Simulation summary

ordered RhI2.5Br0.5 [Cm, #8] by r2SCAN+rVV10 => volume 32 Å³ per atom
Ta4SnC2As [P-6m2, #187] by HSE => density of states within about 0.2 eV of the Fermi level 0.311 states/eV per atom, shear modulus (Hill average) 114.3 GPa, Young's modulus (Hill average) 290.7 GPa, elastic constant C11 336.6 GPa, elastic constant C12 115.5 GPa, elastic constant C13 166.6 GPa
In3Ga2P4As [I-4m2, #119], at 6 GPa by GFN1-xTB (tight binding) => volume 23 Å³ per atom
La6InSn2 [P-62m, #189] by HSE => density of states within about 0.2 eV of the Fermi level 0.923 states/eV per atom
MgSnSi2O6 [R-3, #148] by r2SCAN+rVV10 => volume 12 Å³ per atom
coronene (C24H12), at 2 GPa by M06-2X => calculated smallest direct gap 5.174 eV [observed: C24H12 (P21/c): optical gap = 2.8 eV (film, 100 nm, electron energy-loss spectroscopy)]
Li2InGaSe4 [I-42m, #121] by PET-OMAD-S (machine-learned potential) => lowest optical phonon at the zone centre (negative if imaginary) 42.82 cm⁻¹
Ag2PbSiO4 [I-4], at 16 GPa by HSE => calculated smallest direct gap 2.462 eV
Ni4Mo3WS16 [C2, #5] by BEEF-vdW => formation energy -0.3 eV per atom
ordered In0.75Ga0.25Te [Pmmm, #47], -0.8% uniaxial strain along [010] by LDA => density of states within about 0.2 eV of the Fermi level 0.449 states/eV per atom
FeCo3Zn4 [P4/mmm, #123], on the lattice of FeCo3Al4 by PBEsol+DMFT => largest lasting moment of a d shell in the paramagnet 1.800 μB, largest instantaneous moment of a d shell 2.246 μB, mass enhancement of the quasiparticles 3.048
CrFe5Cu2 [I4/mmm, #139] by PBEsol+SOC (remark: doubtful) => density of states within about 0.2 eV of the Fermi level 0.943 states/eV per atom, largest spin moment on one atom 1.863 μB, largest orbital moment on one atom, in size 0.047 μB
Mg8SeTe7 [Pmm2], +4.5% uniaxial strain along [010] by HSE => lattice constant a 4.533 Å, lattice constant b 9.469 Å, lattice constant c 12.35 Å, density 3.655 g/cm³, mean distance to the nearest neighbour 2.754 Å, shortest distance from Se to its first shell of neighbours 2.637 Å
D023 MnPd3 [I4/mmm, #139], +1% biaxial strain in the (100) plane by GGA-PBEsol => net magnetic moment 1.1 μB per atom
MgHg3Se2Te2 [Cmm2, #35], on the lattice of MgCd3Se2Te2 by r²SCAN (remark: doubtful: the gap is so narrow that the bands may be inverted) => mean electron effective mass 0.04 electron masses
BaCa2NP [P4/mmm, #123], at 6 GPa by HSE => volume 22 Å³ per atom
YAg2Al2 [I4/mmm, #139] by r²SCAN => density 5.954 g/cm³, mean distance to the nearest neighbour 2.720 Å, mean distance from the Ag site to its 5 nearest neighbours 2.601 Å
ZrPt3 [I4/mmm, #139], on the lattice of ZrAl3 by GGA-PBEsol => elastic constant C13 105.0 GPa, elastic constant C33 209.4 GPa, elastic constant C44 65.39 GPa, Poisson's ratio (Hill average) 0.307, longitudinal speed of sound in a polycrystal 4.010 km/s, transverse speed of sound in a polycrystal 2.115 km/s
Ag2MgGeS2Se2 [Fmm2, #42] by r²SCAN => volume 24 Å³ per atom
CdSnO3 [R-3c, #167], +1% biaxial strain in the (0001) plane by HSE => calculated band gap 2.3 eV [observed: unstrained CdSnO3 (Pnma): band gap = 3.0 eV (powder)]
K2AgAuO2 [C2/m, #12] by r²SCAN => mean distance from the O site to its 2 nearest neighbours 2.039 Å
SrO [P63/mmc, #194], +1% biaxial strain in the (11-20) plane by HSE => strain normal to the (11-20) plane -0.582 %
Mn3Si [Fm-3m], +0.5% biaxial strain in the (001) plane by MVS => net magnetic moment 1.8 μB per atom
InGaB2P4 [C2, #5], C2 order by TM (remark: doubtful: it includes the strain energy of another functional's geometry) => formation energy 0.0 eV per atom
Zr2Co3NiSi4 [C222, #21] by GGA-PBEsol => longitudinal speed of sound in a polycrystal 7.134 km/s, transverse speed of sound in a polycrystal 4.012 km/s, elastic Debye temperature 562.3 K
PtCo2Ge2 [P4/mbm, #127] by PBEsol+DMFT => largest lasting moment of a d shell in the paramagnet 0.200 μB, largest instantaneous moment of a d shell 1.375 μB, mass enhancement of the quasiparticles 1.398
Mg2Hg5S5Se2 [Cm] by PET-OMat-S (machine-learned potential) => bulk modulus 48 GPa
Ti2ZnN MAX phase by LDA => formation energy -1.3 eV per atom
UReB3 [P63/mmc, #194], +2.4% biaxial strain in the (0001) plane by GGA-PBEsol => lowest optical phonon at the zone centre (negative if imaginary) 123.0 cm⁻¹
C10H8As3O6Ta [C2, #5] by r2SCAN+D3(BJ) => volume 13 Å³ per atom
Zr6PdSe2 [P-62m, #189], at 10 GPa by r²SCAN => lattice constant a 7.359 Å, lattice constant c 3.608 Å, density 7.967 g/cm³, mean distance to the nearest neighbour 2.731 Å, shortest distance from Pd to its first shell of neighbours 2.619 Å, longest distance from Pd to its first shell of neighbours 2.619 Å
C13H17F2N5O2Pt [P-1] by HSE06+D3(BJ) => volume 10 Å³ per atom